DFT results

Calculations on MgMoN2 (space group P63/mmc, #194) with WC yield a calculated band gap of 0.7 eV.
Calculations on Na2La4Ta2S11O (space group P1, #1) (at 3 GPa) with HSE06 yield a calculated band gap of 2.2 eV.
With optB88-vdW+U, we obtain for CsNa2CeCl6 (space group R3, #146) a calculated band gap of 4.6 eV.
Calculations on Cu2InAlO4 (space group P2/m) with HSE06 yield a calculated band gap of 2.5 eV.
Calculations on CsSnTeS2 (space group P1, #1) with PBEsol yield a calculated band gap of 1.1 eV.
Calculations on Sc2O2Te (space group P-3m1, #164) with AM05 yield a calculated band gap of 0.0 eV.
With TPSSh, we obtain for ordered In0.5Al0.5Sb (space group P-4m2, #115) (+2% biaxial strain in the (001) plane) a calculated band gap of 1.0 eV.
Calculations on Ti4RhAu3 (space group I4/mmm, #139) with HSE12 yield a calculated band gap of 0.0 eV.
With DD-r2SCANH, we obtain for ZnGa2Te4 (space group P-42m, #111) a calculated band gap of 1.5 eV. Measurements on ZnGa2Te4 (defect chalcopyrite, I-4) find a band gap of 1.35 eV (298 K, structure uncertain).
Calculations on Ir3Ni (space group P-6m2, #187) with HSE06 yield a calculated band gap of 0.0 eV.
Calculations on CsCl-type CsI (space group Pm-3m, #221) (at 0.5 GPa) with PBEsol yield a calculated band gap of 4.0 eV. Experimentally, CsI (Pm-3m) at ambient pressure has a band gap of 6.2 eV.
Calculations on NbMo2Al9 (space group Fmmm, #69) with HISS yield a calculated band gap of 0.0 eV.
With HSE12, we obtain for BeCu2GeS4 (space group I-42m, #121) a calculated band gap of 2.2 eV.
With evGW0@r2SCAN, we obtain for BeGeAs2 (space group I-42d, #122) a calculated band gap of 1.4 eV.
Calculations on Ca4SeTe3 (space group Cmmm) with CAM-B3LYP yield a calculated band gap of 5.1 eV.
Calculations on TaMoSi (space group Fmmm) with HISS yield a calculated band gap of 0.0 eV.